compound, symmetry, system, theory, remark, result, observed
fayalite (iron(II) orthosilicate), -, -, PBE0, -, "calculated smallest direct band-gap energy Eg,dir 4.00 eV", -
Heusler Ru2TiSn, -, -, r2SCAN+D4, -, volume 15.2 A^3/atom, -
NaCl-type caesium hydride, -, -, r2SCANh, -, "calculated smallest direct band-gap energy Eg,dir 3.26 eV", band gap 4.4 eV (at zero pressure)
ZnS2, Pa-3, -, r2SCAN+rVV10, -, cell parameter a 5.923 angstrom, "a = 5.954 Å (pyrite, synthesized under high pressure)"
monoclinic As1 Nb2 Rb3 Se11, No. 9, -, HSE06+D3, -, E_form -0.83 eV/atom, -
tetragonal Ba1 La2 O5 Zn1, No. 140, -, PBE0, "of the electrons alone, at long wavelengths", real part of the refractive index 2.03; refractive index anisotropy (Δn) 0.0205, -
α-stannous selenide, -, based on the r²SCAN-rVV10 crystal structure, G0W0 from r2SCAN, -, calculated E_gap 1.30 eV, band gap 0.9 eV (orthorhombic)
RbH2PO4, I-42d, -, r2SCAN0, -, E_form -1.98 eV/atom, formation enthalpy -2.0336 eV/atom (298 K)
rock-salt EuTe, Fm-3m, -, r2SCAN, -, Eu spin magnetic moment ms 6.90 μB, "ordered moment 6.94 μB (NaCl type, for Eu, extrapolated to 0 K)"
cubic europium(II) titanate, No. 221, -, HSE06, -, volume 11.8 A^3/atom, volume 11.91 Å³/atom (diffraction)
tetragonal CsAuI3 perovskite, -, -, MS2, -, volume 41.4 A^3/atom, "volume 41.49 Å³/atom (297 K, diffraction)"
fcc yttrium(II) hydride, -, -, r2SCAN0, -, volume 11.7 A^3/atom, volume 12.02 Å³/atom (diffraction)